DFT results

GW (G0W0@PBE) predicts that orthorhombic CdTiO$_3$ (Pnma) (uniaxial strain ε = +0.8% along [001]) has a theoretical band gap of 3.60 eV. Experiment gives unstrained CdTiO3 (Pnma) a band gap of 2.8 eV (powder, diffuse reflectance).
r2SCAN predicts that TiNiGeSi (Pmn2$_1$) has a density of states within about 0.2 eV of the Fermi level of 0.280 states/eV per atom.
LDA predicts that C15 ZrFe$_2$ (Fd$\bar{3}$m) has a net moment of 0.95 μB/atom. As measured, it has a saturation moment per atom of 1.047 μB (4.2 K, saturation magnetization).
PBEsol predicts that Nb$_2$VCr (P4/mmm) has a volume of 14.8 Å³/atom.
r2SCAN gives Mo$_5$RhPt$_2$ (P3m1) a density of states within about 0.2 eV of the Fermi level of 0.888 states/eV per atom.
PBEsol predicts that InGaAlN3 (P3m1) has a volume of 12.4 Å³/atom.
OFR2 predicts that Cr$_4$ZrSe$_8$ (P$\bar{3}$m1) ((0001) plane strained biaxially by +1.5%) has a theoretical band gap of 0.00 eV.
PET-OMat-S (machine-learned potential) predicts that Fe2Pt2PdNi2 (C2/m) (+1% uniaxial strain along [001]) has a volume of 12.8 Å³/atom.
r2SCAN gives Cu$_2$SnTe$_3$ (Cmc2$_1$) (+2% equibiaxial strain in (001), other strain components zero) a mean distance to the nearest neighbour of 2.644 Å, a shortest distance from Te to its first shell of neighbours of 2.609 Å and a longest distance from Te to its first shell of neighbours of 2.902 Å.
HISS predicts that stannite Cu2HgGeS4 (I-42m) (-3% biaxial strain in the (110) plane, other dimensions held) has a theoretical smallest direct gap of 1.731 eV. Experiment gives unstrained Cu2HgGeS4 (high-temperature orthorhombic, Pmn21) a band gap of 1.6 eV.
MACE-MPA-0 (machine-learned potential) gives NbWPtCu (Pmm2) (pressure: 8 GPa) a volume of 14.7 Å³/atom.
DD-r²SCANH predicts that RbMnSb (P4/nmm) has a theoretical smallest direct gap of 1.668 eV and a largest spin moment on one atom of 4.237 μB. Measurements on RbMnSb (P4/nmm) find an ordered moment of 4.22 μB (for Mn, at 9.9 K, by neutron diffraction).
r2SCAN predicts that Cd3ZnS2Se2 (P3m1) has an energy of formation of -0.76 eV/atom.
vdW-DF2 predicts that antiperovskite Co$_4$N (pressure: 12 GPa) has a volume of 10.5 Å³/atom.
r2SCAN predicts that CdHfNbC (P2/m) has a mean distance from the Cd site to its 12 nearest neighbours of 3.158 Å.
v2-sregTM predicts that La$_5$As$_4$Bi (I4/mmm) (uniaxial strain ε = -3% along [110]) (remark: doubtful) has a refractive index at 193 nm of 1.349.
PET-OMat-S (machine-learned potential) gives CoAu$_2$CuSn$_4$ (P3m1) an elastic constant C44 of 34.47 GPa, a Poisson's ratio (Hill average) of 0.366, a longitudinal speed of sound in a polycrystal of 3.412 km/s, a transverse speed of sound in a polycrystal of 1.569 km/s and an elastic Debye temperature of 191.6 K.
PET-OMAD-S (machine-learned potential) gives Ag$_2$PbSnO$_4$ (P$\bar{6}$m2) (pressure: 3 GPa) a volume of 16.0 Å³/atom.
LDA predicts that SiCl4 (I-43m) (at 1 GPa) has a hole mass (harmonic mean over directions) of 1.856 m_e.
r²SCAN+SOC gives MgNi$_6$Ga (P4/mmm) a net moment of 0.28 μB/atom.
HISS+SOC predicts that BaCaTaNbO$_6$ (F$\bar{4}$3m) (uniaxial strain ε = +2% along [001]) has a theoretical band gap of 0.00 eV.
WC predicts that CuSnSb2 (I-42d) (at 1.5 GPa) has a volume of 28.9 Å³/atom.
PET-OMat-S (machine-learned potential) predicts that NiPd$_3$Au$_2$Sn$_8$ (Pm) has an energy of formation of -0.33 eV/atom.
PBEsol predicts that Cr$_3$Rh$_{13}$ (Amm2) has a density of states within about 0.4 eV of the Fermi level of 1.172 states/eV per atom and a spin polarisation near the Fermi level of 9.00 %.
PBEsol predicts that Ge$_5$SnS$_5$Se (Pm) has a mean distance from the Ge site to its 6 nearest neighbours of 2.724 Å.
HSE06 predicts that Ag$_6$Si$_2$O$_7$ (P2/c) (uniaxial strain ε = +3% along [010]) has an onset of strong absorption (10 per μm) of 2.855 eV, a reflectance at 589 nm of 15.70 %, a refractive index at 589 nm of 2.312, an extinction coefficient at 589 nm of 0.046, a refractive index at 193 nm of 2.030 and an extinction coefficient at 193 nm of 0.777.
HSE06+D3(BJ) gives TaWZr$_2$S$_8$ (P3m1) a density of states within about 0.4 eV of the Fermi level of 0.221 states/eV per atom.
LDA gives Mn$_2$GeBr$_6$ (P$\bar{3}$1c) a net moment of 1.11 μB/atom.
r2SCAN gives Ta$_2$CrFeRu$_2$ (C2/m) (uniaxial strain ε = +3% along [100]) (remark: doubtful) a volume of 14.7 Å³/atom.
MACE-MPA-0 (machine-learned potential) predicts that SrNiMnGe$_2$ (I$\bar{4}$m2) (remark: without LO-TO splitting) has a top optical phonon of 236 cm-1.
HSE06 predicts that LaNiAs$_2$ (P4/nmm) has a theoretical band gap of 0.00 eV.
PET-OMat-S+D3(BJ) (machine-learned potential) predicts that C$_2$H$_4$O$_2$SSe (Pc) (pressure: 6 GPa) has a lowest optical phonon at the zone centre (negative if imaginary) of 81.71 cm⁻¹.